| formula | space group | theory | mean atomic volume [Å^3/atom] | lab value |
|---|---|---|---|---|
| monoclinic PdNiSi2 | P21/m, no. 11 | DFT (LDA) | 12.9 | - |
| antifluorite dimagnesium stannide | Fm-3m, no. 225 | PET-OMat-S (machine-learned potential) | 26.3 | volume 25.80 Å³/atom (diffraction) |
| cubic Ti4NiPt3Si4 | P-43m, no. 215 | PET-OMat-S (machine-learned potential) | 16.4 | - |
| Ta3Se2S2 | Cm | DFT-PBE | 18.7 | - |
| cubic Zn4Te3Se | P-43m, no. 215 | PBE+D3(BJ) | 27.1 | - |
| Ga3AsSb2 | Imm2 | PET-MAD-S 1.6 (machine-learned potential) | 26.7 | - |
| monoclinic SnSiGeC3 | Cm, no. 8 | DFT (LDA) | 12.2 | - |
| Sn2PbGe8Si3 | Cm | GFN1-xTB (tight binding) | 25.7 | - |
| trigonal Ge3C | P3m1, no. 156 | PET-MAD-S 1.6 (machine-learned potential) | 17.0 | - |
| triclinic In2AsO5 | P-1, no. 2 | DFT-PBE | 13.9 | - |
| tetragonal Ga4AlP2As3 | I-4m2, no. 119 | DFT-PBEsol | 21.6 | - |
| monoclinic WMo2S6 | Cm, no. 8 | PET-OMAD-S+D3(BJ) (machine-learned potential) | 16.3 | - |
| body-centered cubic molybdenum | - | PET-OMAD-S (machine-learned potential) | 15.3 | volume 15.57 Å³/atom (diffraction) |
| In2PBi | R3m | DFT-PBE | 33.4 | - |
| tetragonal SiGeC2 | P4/mmm, no. 123 | DFT-PBE | 9.5 | - |
| monoclinic In4AlAs5 | Cm, no. 8 | DFT-PBE | 28.1 | - |